Simulation summary

We ran r²SCAN on HfTa3Ni2 in Fmm2 and found that its absorption of a small sphere in water (400 to 700 nm) is 14 μm²/μm³ and its absorption of a small sphere in water (700 to 1350 nm) is 3.8 μm²/μm³. When NaCrSnF6 in P-31c is calculated with r2SCAN+U shifted to the HSE06 gap, the onset of direct absorption at 1 per μm is 4.55 eV, the calculated onset above band gap is 0.14 eV, the onset of direct absorption at 10 per μm is 4.74 eV, the direct absorption at 589 nm is 0.00 per μm and the efficiency of an ideal solar cell 0.5 μm thick by direct absorption is 0.0 %. When Ca4Cu3Ge in Pmm2 is calculated with r²SCAN, the absorption of a small sphere in water (400 to 700 nm) is 30 μm²/μm³ and the absorption of a small sphere in water (700 to 1350 nm) is 8.2 μm²/μm³. When SrNbO2N in P42/mcm is calculated with r²SCAN, the calculated least direct gap is 0.57 eV. In the lab, SrNbO2N (alloy, I4/mcm) shows a band gap of 1.9 eV (optical absorption edge). We ran r2SCAN+rVV10 on C8H2O4F4·2H2O in P21/c and found that its mean Bader charge (C) is 0.78 e, its mean Bader charge (H) is 0.65 e, its mean Bader charge (O) is -1.24 e and its mean Bader charge (F) is -0.67 e. We ran r2SCAN+rVV10 on LiPuBr6 in C2/m and found that its electron density of states mass is 25 m_e, its effective density of conduction states at 300 K is 3e+21 per cm³, its distance to the next conduction band of its spin is 0.01 eV, its hole mass is 3.5 m_e, its hole mass within layers is 2.9 m_e and its hole density of states mass is 5.2 m_e. We ran r²SCAN on PtTi4S8 in C2/m and found that its bulk modulus is 74 GPa. When CuIn in P6/mmm is calculated with r²SCAN, the shear modulus is 37.1 GPa, the Young's modulus is 97.8 GPa, the Poisson ratio is 0.32, the density is 8.07 g/cm³, the hydrostatic bulk modulus is 88.5 GPa and the universal anisotropy index is 0.28. We ran r²SCAN on SiO2 in P6522 and found that its electron effective mass is 0.63 m_e. When SiO2 (amorphous) is measured, the electron mass is 0.5 m_e (film, tunnelling effective mass, thermally grown thin oxide, Fowler-Nordheim tunnelling). We ran r2SCAN shifted to the HSE06 gap on Na3WO3N in Pmn21 and found that its refractive index at 589 nm (along a) is 1.72, its refractive index at 589 nm (along b) is 1.72 and its refractive index at 589 nm (along c) is 1.90. We ran r2SCAN+rVV10 on Tl2US2F2 in C2/m and found that its effective density of valence states at 300 K is 2.4e+19 per cm³, its distance to the next valence band of its spin is 0.35 eV and its distance to the valence top of the other spin is 1.45 eV. We ran r²SCAN on AgMgIrF6 in P-31c and found that its field gradient Vzz (Ag) is -2.88 ×10²¹ V/m², its field gradient's asymmetry (Ag) is 0.00, its field gradient Vzz (Mg) is 0.74 ×10²¹ V/m², its field gradient's asymmetry (Mg) is 0.00, its quadrupole coupling size (Mg) is 3.58 MHz and its highest NQR line (Mg) is 1.07 MHz. When Pt3AgZn4 in Pmmm is calculated with r²SCAN, the permittivity at 633 nm (ε1) is -7.4 and the permittivity at 633 nm (ε2) is 9.8. When YScCu2As4 in P4mm is calculated with r²SCAN, the mean Bader basin volume (Y) is 14.8 Å³, the mean Bader basin volume (Sc) is 11.2 Å³, the mean Bader basin volume (Cu) is 12.8 Å³ and the mean Bader basin volume (As) is 22.7 Å³. When Ta6NiSn2 in P-62m is calculated with r²SCAN, the interband ε2 (3 eV) is 15 and the interband ε2 (5 eV) is 12. When La7Ru2Ga2 in Imm2 is calculated with r²SCAN, the volume is 28.9 Å³/atom. When La4AgAuN in Cmcm is calculated with r²SCAN, the elastic constant (C11) is 90.7 GPa, the elastic constant (C12) is 53.0 GPa, the elastic constant (C13) is 39.2 GPa, the elastic constant (C22) is 101 GPa, the elastic constant (C23) is 53.9 GPa and the elastic constant (C33) is 90.3 GPa. We ran r²SCAN on K4Ac3CdO8 in C2/m and found that its magnetisation is 0.038 T and its spin polarisation at Fermi level is -98 %. We ran r²SCAN on Sr2ZnGa4Ge3 in P-4m2 and found that its volume is 21.4 Å³/atom. We ran r²SCAN on CaMo2Ge2C in P4/mmm and found that its calculated band gap is 0.00 eV. We ran r²SCAN on Na3La2US6 in C2/m and found that its largest spin moment within a sphere is 2.54 μB. We ran r²SCAN on NbW6Mo5 in Immm and found that its formation energy is -0.02 eV/atom. We ran HSE06 on Tl2TeF in C2/m and found that its calculated least direct gap is 1.86 eV, its calculated band gap with spin-orbit coupling is 1.33 eV and its calculated least direct gap with spin-orbit coupling is 1.58 eV. We ran r2SCAN+U on NaVO2 in C2/m and found that its hole mass (along a) is 1.5 m_e and its hole mass (along b) is 3.4 m_e.